crystal & symmetry & theory & remark & result & experiment \\
\hline
spinel Co2O4Zn & - & PBE+D3 & the highest polar mode's & TO phonon at Γ 628 cm⁻¹ & - \\
H4Mg10O18Si3 & #34 & revPBE & - & isotropic shear modulus 81.2 GPa; isotropic Young's modulus 201 GPa; isotropic Poisson's ratio 0.236; elastic constant C11 235 GPa; elastic constant C12 54.4 GPa; elastic constant C13 82.8 GPa & H4Mg10O18Si3 (superhydrous B, Pnnm): shear modulus = 96.99 GPa (Hill average of single-crystal elastic constants), Poisson's ratio = 0.24 (Hill average of single-crystal elastic constants) \\
BaI4O12Pd & #1 & HSEsol & - & volume 16.1 Å³/atom & volume = 16.60 Å³/atom (293 K, diffraction) \\
Ag2Sc & #139 & MS2 & - & energy of formation -0.32 eV/atom & - \\